Compound, Space group, System, Method, Remark, Result, measured
PtCu, No. 123, under an applied pressure of 3 GPa, DFT (PBEsol), -, frequency of the lowest Γ-point optical mode (negative values denote imaginary frequencies) 174.7 cm^-1, -
Ba₃TaTi₂O₉, No. 123, -, MACE-MPA-0 (machine-learned potential), -, frequency of the lowest Γ-point optical mode (negative values denote imaginary frequencies) -71.21 cm^-1, -
CaH₂O₂, -, isolated sheet, rSCAN, -, ionization potential (IP) 5.3 eV, -
PHF₂, No. 19, -, rev-vdW-DF2, doubtful, electron band mass 0.99 m0, -
HfZrSe4, P21/m, -1% uniaxial strain along [100], DFT (r2SCAN), -, electron band mass 0.39 m0, -
Zn₇S₄Se₃, No. 160, -, PET-OMAD-S+D3(BJ) (machine-learned potential), -, incompressibility 75 GPa, -
BaSrZr2O6, P4/mmm, -, DFT (PBEsol), -, cell parameter a 5.887 angstrom; c-axis lattice parameter 4.161 angstrom; density 5.797 g/cm^3; mean nearest-neighbor separation 2.252 angstrom, -
KNaCrF₅, No. 63, -, DFT (r2SCAN), -, magnetization M 0.4 μ_B/atom, -
AuCuAl₄, No. 97, under uniaxial strain of +2% in the [001] direction, DFT (PBEsol), -, cell volume per atom 16 Å^3/atom, -
CaHf₂O₅, No. 63, "+1.5% biaxial strain in (001), no Poisson relaxation", DFT (r2SCAN), -, electron band mass 0.78 m0, -
SiO2, P6222, "-3% biaxial strain in the (0001) plane, other dimensions held", DFT (PBEsol), -, mean nearest-neighbor separation 1.597 angstrom; minimum distance from O to its nearest neighbors 1.597 angstrom; longest O–X distance (X = first-shell neighbor) 1.597 angstrom, -
Pd₄GeSi₃, No. 146, -, PET-OMat-S (machine-learned potential), -, frequency of the lowest Γ-point optical mode (negative values denote imaginary frequencies) 66.52 cm^-1, -
NaTlO, No. 186, -, DFT (r2SCAN), -, calculated Eg (direct) 1.982 eV, -
TiTa₃Co₈, No. 156, -, EAM (force field), -, c44 49.77 GPa, -
wurtzite magnesium selenide, -, -, DFT (PBEsol), -, shear modulus (VRH average) 14.43 GPa; Hill-averaged Young's modulus 39.35 GPa; c11 69.12 GPa; c12 41.16 GPa; c13 35.81 GPa, -
BST50 (BaSrTi₂O₆), No. 123, -, DFT (PBE), -, cell volume per atom 13 Å^3/atom, -
MnFe₂Co, No. 47, under uniaxial strain of -1.5% in the [100] direction, DFT (PBE), -, D(E) averaged from about 0.2 eV below to about 0.2 eV above EF 0.940 states/eV per atom; average band velocity magnitude at EF 2.630 10⁵ m/s; spin polarization ratio near the Fermi energy 54.33 %; largest single-site spin moment (m_max) 2.496 μB; strain energy 1.283 meV/atom; uniaxial stress σ (positive in tension) -2.570 GPa, -
pyrite-type osmium ditelluride, -, -, BLYP, -, cell volume per atom 25 Å^3/atom, volume 21.81 Å³/atom (diffraction)
octalithium plumbate (Li₈PbO₆), No. 148, ε_biax = -2% in the (11-20) plane, DFT (PBEsol), -, strain energy 4.463 meV/atom; average of the two in-plane principal stresses (tension taken as positive) -3.507 GPa, -
TiTaSi2, Pmm2, on the lattice of TiMoSi2, DFT (r2SCAN), -, mean nearest-neighbor separation 2.603 angstrom; average distance from the Ta site to its 12 nearest neighbors 2.777 angstrom, -
SiGe, P3m1, -, optB88-vdW, without LO-TO splitting, highest phonon wavenumber at q = 0 (without LO–TO splitting) 466 cm^-1, "Si0.5Ge0.5 (diamond-type random alloy, Fd-3m): highest zone-centre phonon 490 cm⁻¹ (film, 300 K, Raman scattering)"
TiCo₂Al, No. 123, under uniaxial strain of -2.4% in the [001] direction, DFT-LDA, -, cell volume per atom 11 Å^3/atom, -
Mn₃SeTe₂, No. 164, -, MACE-MPA-0 (machine-learned potential), -, c44 30.76 GPa, -
In₂GeSiO₇, No. 8, ε_biax = +1.5% in the (100) plane, DFT (PBE), -, frequency of the lowest Γ-point optical mode (negative values denote imaginary frequencies) 98.03 cm^-1, -